Task: estimate the r2SCAN result for La2Bi in I4/mmm.
Answer: volume 34.4 Å³ per atom

Q: What does r2SCAN give for sphalerite-type CdSe (+2% [110] uniaxial strain)?
A: The energy relative to the unstrained cell is 1.405 meV/atom and the uniaxial stress, positive in tension is 0.846 GPa.

Task: estimate the HSE06 result for MgZn2Te3 in P3m1 (remark: without LO-TO splitting).
Answer: highest zone-center phonon 275 cm⁻¹

Task: estimate the PBEsol result for ScTe in P63/mmc (biaxially strained by +1.6% in the (0001) plane).
Answer: calculated band gap 0.00 eV

Task: estimate the r2SCAN result for Cr2PtAu5 in I4/mmm.
Answer: density of states within about 0.2 eV of the Fermi level 0.419 states/eV per atom, spin polarisation near the Fermi level 58.77 % and largest spin moment on one atom 3.974 μB

Q: What does HSE06 give for AgAuIn2 in P-3m1?
A: The elastic constant C44 is 32.38 GPa.

Q: What does PBEsol give for Nb4Ta3Mo2 in P-3m1 (using the Nb4W3Mo2 cell parameters)?
A: The density of states within about 0.2 eV of the Fermi level is 0.978 states/eV per atom.

Task: estimate the HSE06+D3(BJ) result for MoSTe in R3m.
Answer: calculated smallest direct gap 1.874 eV

In the lab, WNi4 (I4/m) shows a = 5.73, c = 3.553 Å (tetragonal b.c., ordered, X-ray diffraction).
Q: What does r2SCAN give for WNi4 in I4/m?
A: The lattice constant a is 5.684 Å, the lattice constant c is 3.515 Å, the density is 12.24 g/cm³, the mean distance to the nearest neighbour is 2.509 Å and the mean distance from Ni to its 12 nearest neighbours is 2.523 Å.

Q: What does evGW0@r2SCAN give for CdCN2 in R-3m?
A: The calculated smallest direct gap is 4.090 eV.

Task: estimate the PBEsol result for BAsO4 in F-43m (remark: without LO-TO splitting).
Answer: highest zone-center phonon 1189 cm⁻¹

Task: estimate the r2SCAN result for Ni5AuSn2 in Amm2.
Answer: density of states within about 0.2 eV of the Fermi level 0.576 states/eV per atom

Q: What does PBEsol give for GdAuF6 in R-3 (remark: doubtful)?
A: The electron effective mass is 0.91 electron masses.

As measured, Mg2Ge (Fm-3m) has a bulk modulus of 54.6 GPa (single crystal, from measured single-crystal elastic constants).
Q: What does LDA give for cubic Mg2Ge?
A: The bulk modulus is 56 GPa.

Task: estimate the PBEsol result for RuPtCuAl3 in Amm2.
Answer: density of states within about 0.2 eV of the Fermi level 0.500 states/eV per atom, shear modulus (Hill average) 71.82 GPa, Young's modulus (Hill average) 188.2 GPa, Drude plasma energy (mean over directions) 4.707 eV, resistivity times mean free path, ρλ (mean over directions) 11.03 10⁻¹⁶ Ω m² and Poisson's ratio (Hill average) 0.310

Task: estimate the r2SCAN result for Ir3Ga in Cmmm.
Answer: density 18.94 g/cm³, mean distance to the nearest neighbour 2.697 Å, lattice constant a 5.527 Å, lattice constant b 7.460 Å, lattice constant c 2.749 Å and mean distance from the Ga site to its 12 nearest neighbours 2.717 Å